- (010)-oriented Zn₆AgPt₅ surface [Cmmm, #65], 18.0 Å film: r2SCAN+SOC average DOS within approximately ±0.2 eV of the Fermi level 0.281 states/eV per atom
- GaScCa [P4/nmm, #129], Vac_Ca (q = 0) center, 24-atom cell, from the pure elements: DFT-PBEsol E_f 2.52 eV
- (100)-oriented Nb₂Si surface [I4/mcm, #140], 12.3 Å film: r2SCAN+SOC average DOS within approximately ±0.2 eV of the Fermi level 0.813 states/eV per atom
- (10-10)-oriented AlYSi surface [P-62m, #189], 18.1 Å film: rMS-RPBEl (remark: doubtful: it includes the strain energy of another functional's geometry) surface formation energy 1.15 J/m2
- Mo4SeS2Te5 [Cm]: DFT (LDA) V/N 21.8 A^3/atom
- In₄AlGa₅As₈Bi₂ [C2, #5]: PET-OMat-S (machine-learned potential) aggregate shear-wave velocity V_S 2.229 km/s, θ_D^el 243.1 K
- PdPt₆La₂B [R-3m, #166], Y_La center, 1 in 8: DFT (r2SCAN) ΔE_sub 0.18 eV
- Sn₄Pd₅Ag₃Zr₄ [P-43m, #215]: DFT (r2SCAN) enthalpy of formation -0.51 eV/atom
- Pd₂PtSc [P4/mmm, #123], Pd_Sc (q = 0) center, 32-atom cell, from the pure elements: PET-OMAD-S (machine-learned potential) E_f 3.71 eV
- Zn₂IrY₈ [P-1, #2], Vac_Zn (q = 0) center, 33-atom cell: HSE12 average DOS within approximately ±0.4 eV of the Fermi level 0.540 states/eV per atom
- NiAgCu2Al6 [Cm], neutral Al vacancy (site 4 of 6), 30-atom cell: optB88-vdW average DOS within approximately ±0.4 eV of the Fermi level 0.228 states/eV per atom
- Te₂As₂Se, Te_Se (q = 0) center in a sheet, 60-atom cell, from the pure elements: DFT-PBEsol E_f 0.44 eV
- BaIn3Bi2 [C2/m], (001) surface, 7.9 Å film: rev-vdW-DF2 (remark: doubtful) average DOS within approximately ±0.2 eV of the Fermi level 0.383 states/eV per atom
- ScRh3 [Pm-3m], (311) surface, 4.7 Å film: hybrid DFT (HSE06) (remark: doubtful: it includes the strain energy of another functional's geometry) surface formation energy 2.35 J/m2
- CaSi₂O₅ [P-1, #2]: MACE-MPA-0 (machine-learned potential) enthalpy of formation -3.02 eV/atom [experiment: formation enthalpy -2483 kJ/mol (by high-temperature oxide melt calorimetry)]
- ReMoS₄ [Cm, #8], ultrathin sheet, 1 layer: vdW-DF2 ionisation energy 5.05 eV
- ZrHfBa₄O₈ [Cmmm, #65]: hybrid DFT (HSE06) V/N 16.7 A^3/atom
- NiPdTaTe₃, Vac_Te (q = 0) center (next to 3 Pd and 1 Ta) in a sheet, 36-atom cell: DFT (r2SCAN) average DOS within approximately ±0.4 eV of the Fermi level 0.379 states/eV per atom
- SrCd2As2 [P-3m1], In substituting for Cd, 1 in 12: BLYP (remark: doubtful: it includes the strain energy of another functional's geometry) ΔE_sub 0.54 eV
- Rh₄TiHf₃Si₄ [Pm, #6]: PET-OMat-S (machine-learned potential) incompressibility 184 GPa
- SnIn₃Ni₄Cu₈ [I4mm, #107]: hybrid DFT (HSE06) average DOS within approximately ±0.4 eV of the Fermi level 0.325 states/eV per atom
- AgCu9 [P4/mmm], (101) surface, 5.1 Å film: HSEsol work function φ 4.39 eV
- GaIn₅Se₃S₃ [Cm, #8]: HSE06+D3 mean layer spacing 8.424 Å
- Ga₃InP₄ [Amm2, #38], N_P center (next to 4 Ga), 1 in 16: hybrid DFT (HSE06) (remark: doubtful: it includes the strain energy of another functional's geometry) ΔE_sub 1.89 eV